| crystal | space group | system | method | calculated bandgap [eV] | experiment |
|---|---|---|---|---|---|
| trigonal ordered Sn0.125Si0.875 | #156 | - | r2SCAN meta-GGA | 0.00 | - |
| cubic Zr3VC4 | #221 | +1% (110) biaxial strain | r2SCAN meta-GGA | 0.00 | - |
| tetragonal ordered CsPbCl1.5Br1.5 | #99 | 0.5 GPa | HSE06@PBE | 2.63 | CsPbCl1.5Br1.5 (alloy, Pnma) at ambient pressure: band gap 2.72 eV |
| monoclinic ordered MgS0.5Se0.5 | #8 | - | GGA-PBEsol | 2.77 | - |
| wurtzite indium phosphide | - | - | HSE06 hybrid DFT | 1.43 | InP (P63mc): band gap 1.42 eV (nanostructure, 300 K, photoluminescence) |
| W2S3Te | P3m1 | - | HSE06@PBE | 1.01 | - |
| tetragonal AgSbO2 | #99 | - | PBE+D3(BJ) | 0.57 | - |
| 4H-silicon carbide | - | -1% (11-20) biaxial strain | r2SCAN meta-GGA | 2.52 | unstrained SiC (4H, P63mc): band gap 3.26 eV (indirect) |